RbLi2Bi2SbTe3Se3 in P3m1, spin-restricted by r2SCAN+rVV10 => cell volume per atom 28.9 Å^3/atom
BaHf2SnS6 in P21/m by r2SCAN+rVV10 => cell volume per atom 23.5 Å^3/atom
Zr2Co3Sn2 in Pn-3m by r2SCAN => cell volume per atom 17.1 Å^3/atom
LiMn2Si2Te6 in P-31c by r2SCAN => cell volume per atom 27.1 Å^3/atom
CsCu2NbSe2S2 in Cc by r2SCAN+rVV10 => cell volume per atom 25.9 Å^3/atom
Nb3W2Tl in Cmcm by r2SCAN => cell volume per atom 18.7 Å^3/atom
tetragonal zircon BiVO4 in I41/amd by r2SCAN+U => cell volume per atom 14.3 Å^3/atom; vs experimental value: volume 14.63 Å³/atom (diffraction)
Ba3Si in Cmcm, spin-restricted by r2SCAN+rVV10 => cell volume per atom 46.1 Å^3/atom